Calculated properties

Compound	Symmetry	Case	Functional	Volume per atom [Å^3/atom]	experiment
trigonal ordered Ga0.5Sc0.5N	P3m1	-	PBEsol	12.8	-
Ga5N2As3	Imm2	at 6 GPa	LDA	16.2	-
rhombohedral HgZnSeTe	R3m	-	Stillinger-Weber (force field)	27.7	-
orthorhombic HfVSe4	Cmmm	-	MACE-MPA-0 (machine-learned potential)	23.9	-
rhombohedral Li4CaMgSi2	R3m	(0001) biaxial strain, ε = -2%	PET-OMat-S (machine-learned potential)	18.6	-
rock-salt ZnSe	-	-	LDA	17.7	ZnSe (F-43m): volume = 22.55 Å³/atom (diffraction)
monoclinic ordered PbSe0.6Te0.4	C2/m	(0001) biaxial strain, ε = -2.4%	GFN1-xTB (tight binding)	27.1	-
cubic perovskite PbTiO3	-	Pmmm initial structure	LDA	11.7	PbTiO3 (P4mm): volume = 12.63 Å³/atom (diffraction)
Se	Pmma	-	PBE	25.2	Se (P21/c): volume = 28.47 Å³/atom (173 K, diffraction)
trigonal Al6N5P	P3m1	-	PBEsol	11.7	-
orthorhombic KNaCoF4	Fmm2	-	SevenNet-l3i5+D3(BJ) (machine-learned potential)	14.4	-
monoclinic Ga2O3	-	(010) biaxial strain, ε = -1.5%	PBEsol	10.4	unstrained Ga2O3 (C2/m): volume = 10.44 Å³/atom (273 K, diffraction)
rhombohedral BiIn2GaO6	R3	-	MACE-MPA-0 (machine-learned potential)	13.3	-
hexagonal La2HfN2Te2	P-6m2	-	MACE-MPA-0 (machine-learned potential)	23.3	-
MgCdMn2O4	Pm	-	PBE	14.2	-
tetragonal HfSn3Se8	I-42m	-	PET-OMAD-S (machine-learned potential)	24.8	-
hexagonal ordered Na0.5Li0.5S	P63/mmc	(0001) biaxial strain, ε = +0.75%	SevenNet-l3i5+D3(BJ) (machine-learned potential)	18.6	-
In2AlN3	P3m1	+1% biaxial strain in the (10-10) plane	PBEsol	13.9	-
Ti2Pt2SiGe	P-4m2	-3.6% uniaxial strain along [100]	PBEsol	16.7	-
tetragonal ordered In0.5Al0.5Sb	P-4m2	-	r2SCAN	32.2	-
orthorhombic Ba3HfTi2O9	Pmm2	(100) biaxial strain, ε = +1.2%	PBE	14.1	-
orthorhombic KLaTi2O6	Amm2	-	PBEsol	11.8	-
Pt3Cu	P-6m2	-	PBEsol	14.3	-
monoclinic ordered PdTe0.5Se1.5	P21	(010) biaxial strain, ε = -1.5%	PBEsol	20.3	-